MACE-MPA-0 (machine-learned potential) gives NiCoFe₂ (P4/mmm, No. 123) a C44 of 126.3 GPa. PBEsol predicts that HfNiSi4 (P2/c) has a DOS within ~0.4 eV of E_F of 0.317 states/eV per atom. PBE+D3(BJ) gives LuOBiS₂ (P4/nmm, No. 129) a calculated density of 7.450 g cm⁻³, an average nearest-neighbour interatomic distance of 2.452 angstrom, a lattice parameter along the a axis of 3.860 angstrom, a cell parameter along the c axis of 13.88 angstrom and a mean distance d_avg of the 4 nearest atoms from the Lu site of 2.220 angstrom. PBEsol gives Ni2PBr (P3m1) (on the lattice of Ni2PCl) a calculated E_g of 0.0 eV. PBE predicts that YTe (F-43m) has an atomic volume of 40 A^3/atom. Measurements on YTe (Fm-3m) find a volume of 28.57 Å³/atom (diffraction). PBE+U predicts that Pr3AlC (Pm-3m) has a DOS within ~0.2 eV of E_F of 0.631 states/eV per atom, a spin polarization P close to the Fermi level of 0.88 % and a highest spin moment of any atom of 1.942 μ_B. PBE gives SnSc₂MgO₆ (Imm2, No. 44) (remark: doubtful: it includes the strain energy of another functional's geometry) a formation energy of -2.6 eV/atom. LDA gives HfWSSe₃ (P3m1, No. 156) (remark: doubtful: it includes the strain energy of another functional's geometry) a formation energy of -0.9 eV/atom.